We ran PBEsol on a Ga2Pd2LaBa(11-20) slab (P-3m1, trigonal) (9.0 Å film) and found that its γ_surf is 0.89 J/m2.
We ran MVS on a Pd-on-Ir substitution in IrCr (P-6m2, hexagonal) (1 in 18) and found that its N(E) within ~0.4 eV of EF is 0.958 states/eV per atom.
We ran HSE06 on an In2Mg2Ca2Ba(11-20) slab (R-3m, rhombohedral) (7.6 Å film) (remark: doubtful: it includes the strain energy of another functional's geometry) and found that its γ_surf is 0.69 J/m2.
When BiAu2Mg (P4/mmm, tetragonal) is calculated with r2SCAN (remark: doubtful), the N(E) within ~0.4 eV of EF is 0.340 states/eV per atom.
When the (11-20) surface of BaNi3 (P63/mmc) (10.2 Å film) is calculated with HSE06, the calculated VBM–CBM gap is 0.00 eV.
We ran optB88-vdW on the (101) surface of WPtAu (P4/nmm) (8.1 Å film) and found that its workfunction is 5.37 eV.
When a Zn-on-Nb substitution in Nb2Cu3O8 (P-1, triclinic) (1 in 4) is calculated with r2SCAN+D3(BJ)-ATM (remark: not the ground state), the calculated maximum gap around the Fermi energy is 0.384 eV and the calculated energy gap between occupied and unoccupied states is 0.384 eV. Experimentally, Nb2Cu3O8 (P-1) has a band gap of 2.5 eV (film, 145 nm, 295 K, UV-vis absorption edge).
We ran PET-OMAD-S (machine-learned potential) on a Nb-on-Hf substitution in Al3Pd4Hf (R-3m, rhombohedral) (1 in 4) and found that its substitution energy is 1.32 eV.
We ran r2SCAN+SOC on an AuY(100) slab (Cmcm, orthorhombic) (11.1 Å film) and found that its workfunction is 3.33 eV.
When a sodium aurate(100) slab (Cmcm, orthorhombic) (7.2 Å film) is calculated with r2SCAN, the electron affinity (EA) is 3.62 eV.
When a N-on-P substitution in IrPTe (Pbca, orthorhombic) (1 in 8) is calculated with r2SCAN, the calculated maximum gap around the Fermi energy is 0.730 eV and the calculated energy gap between occupied and unoccupied states is 0.730 eV.
We ran WC on a Sr-on-La substitution in Al4NiLa2Ge2 (I4/mmm, tetragonal) (1 in 8) (remark: doubtful: it includes the strain energy of another functional's geometry) and found that its substitution energy is 0.50 eV.
When the (110) surface of Ti2CrZn (P4/mmm) (10.8 Å film) is calculated with PBEsol, the N(E) within ~0.2 eV of EF is 1.254 states/eV per atom.
When a neutral vacant Be site in HfBe2 (P6/mmm, hexagonal) (36-atom cell) is calculated with GAM, the N(E) within ~0.4 eV of EF is 0.523 states/eV per atom.
When a WSnCdO6(100) slab (P4_2nm, tetragonal) (4.8 Å film) is calculated with r2SCAN+rVV10, the calculated lowest direct band-gap energy E_dir is 3.105 eV.
We ran PBEsol on a Zn2Ni6Pt(100) slab (C2/m, monoclinic) (11.3 Å film) and found that its magnetization M is 0.28 μB per atom.
We ran r2SCAN on a neutral Ag vacancy (site 2 of 3) in Ag5F6 (C2/m) (33-atom cell) and found that its N(E) within ~0.4 eV of EF is 0.457 states/eV per atom.
When a neutral vacant Sn site (site 1 of 2) in BiSn4Te5 (R-3m, rhombohedral) (30-atom cell) is calculated with r2SCAN, the N(E) within ~0.4 eV of EF is 0.289 states/eV per atom.
We ran PBEsol on an ordered Pt3Ge1.5Si0.5(010) slab (Amm2, orthorhombic) (3.5 Å film) and found that its electron affinity (EA) is 4.77 eV.
We ran SevenNet-l3i5 (machine-learned potential) on CoCr8 (I4/mmm, tetragonal) (remark: without LO-TO splitting) and found that its highest Γ-point phonon frequency is 283 1/cm.
We ran PET-OMat-S (machine-learned potential) on Al4NiLaGe2 (R-3m, rhombohedral) and found that its elastic tensor component C44 is 45.02 GPa, its Hill-averaged Poisson ratio is 0.264, its polycrystalline longitudinal elastic wave velocity vl is 5.373 km/s, its vt (polycrystal) is 3.044 km/s and its Debye temperature ΘD from the average sound velocity is 372.4 K.
We ran r2SCAN on a Fe-on-Rh substitution in In2RhLa (Cmcm, orthorhombic) (1 in 8) and found that its length of lattice vector a is 4.602 Å, its lattice constant b is 10.11 Å, its c-axis length is 7.939 Å, its average distance from the dopant site to its 7 nearest neighbors is 2.733 Å and its lattice volume change on a per-atom basis is -0.573 %.
When CaNb2IrPt (Fmm2) is calculated with PBEsol+DMFT, the largest long-lived d-shell local moment in the paramagnetic state is 0.111 Bohr magnetons, the largest instantaneous d-electron local moment is 1.755 Bohr magnetons and the mass enhancement factor is 1.088.
We ran r2SCAN+D3(BJ)-ATM on PdYGe2 (P2_1/m, monoclinic) and found that its N(E) within ~0.2 eV of EF is 0.303 states/eV per atom.